Computed values

Compound; Space group; Case; measured; Theory; Remark; Result
Mo2Cu3; P4/nmm; -; -; DFT (LDA); doubtful; "optical reflectivity at a wavelength of 589 nm 56.71 %; real refractive index (589 nm) 2.929; optical constant k at λ = 589 nm 3.410; optical constant k at λ = 193 nm 2.294"
Ni3Fe; I4/mmm; -; Ni3Fe (Pm-3m): volume = 11.14 Å³/atom (diffraction); MS1; -; average volume per atom 10.7 Å^3/atom
HP-bismuth sesquioxide; -; -; Bi2O3 (β, tetragonal, P-421c): band gap = 2.58 eV; TASK; -; calculated lowest direct bandgap 2.729 eV
YScOS2; P4/nmm; -; -; MS0; -; direction-averaged hole mass m_h (harmonic mean) 0.958 m_e
TaW₇; Immm; -; -; DFT-r2SCAN; -; E_form -0.05 eV per atom
LaGaN₂; P3₁21; -; -; DFT-PBEsol; -; calculated lowest direct bandgap 2.843 eV
Hf₂TiS₂Se₄; P3̄m1; -; -; DFT (LDA); doubtful: it includes the strain energy of another functional's geometry; E_form -1.32 eV per atom
Cu₂GaMnSe₄; Fmm2; -; -; DFT-PBEsol; -; average volume per atom 21.3 Å^3/atom
HfIrIn₅; P4/mmm; -; -; DFT-r2SCAN; -; average volume per atom 21.7 Å^3/atom
LaPtPb₂Si; I4mm; +2.4% uniaxial strain along [110]; -; optB88-vdW; -; "mean density of states in a window of roughly ±0.2 eV centred on E_F 0.380 states/eV per atom; total energy per atom referenced to zero strain 2.192 meV/atom; uniaxial stress (+ tensile, − compressive) 1.056 GPa"
Nb5Ir4Pd; P4/mmm; -1% uniaxial strain along [001]; -; DFT-r2SCAN; -; average volume per atom 15.9 Å^3/atom
Na4TeO5; I4; -; Na4TeO5 (P-1): volume = 11.88 Å³/atom (diffraction); PET-OMAD-S (machine-learned potential); -; average volume per atom 13.2 Å^3/atom